Within DFT (PBEsol), Ba2SeH2 [I4/mmm, tetragonal] (+1% (100) biaxial strain) is found to have a cell volume per atom of 24 Å³ per atom.
Within vdW-DF2, TaPt8 [I4/mmm] (-1.6% uniaxial strain along [100]) is found to have a cell volume per atom of 17 Å³ per atom.
Within DFT-LDA, Lu2Se3 [C2/m, monoclinic] is found to have a cell volume per atom of 25 Å³ per atom.
Within DFT (PBEsol), AgAlS2 [R-3m] is found to have a cell volume per atom of 19 Å³ per atom. In experiments on AgAlS2 (P3m1), the volume is 18.14 Å³/atom (diffraction).